MACE-MPA-0 (machine-learned potential) gives GeGa2O4 (space group Ama2, #40) (under biaxial strain of +1% in the (010) plane) a volume of 15.6 Å³/atom. r2SCAN+rVV10 predicts that GeTe (space group Pnma, #62) has a volume of 26.9 Å³/atom. In experiments on GeTe (Fm-3m), the volume is 26.81 Å³/atom (diffraction). DFT (PBEsol) predicts that LuLaC2 (space group R-3m) has a volume of 16.7 Å³/atom. PET-OMat-S+D3(BJ) (machine-learned potential) gives Al4S4IClBr2 (space group P1, #1) a volume of 26.4 Å³/atom. MACE-MPA-0 (machine-learned potential) predicts that CuCo2Nb3 (space group P-3m1, #164) (ε_[11-20] = -2%, uniaxial) has a volume of 14.5 Å³/atom. DFT (r2SCAN) gives Sn2PtHfS8 (space group C2/m, #12) a volume of 22.8 Å³/atom. DFT (PBEsol) gives α-Sn (space group Fd-3m) (+1% biaxial strain in the (111) plane) a volume of 35.5 Å³/atom. Experiment gives unstrained Sn (Fd-3m) a volume of 34.19 Å³/atom (diffraction). r2SCAN+rVV10 predicts that Sn2Si3 (space group R-3m, #166) has a volume of 25.5 Å³/atom.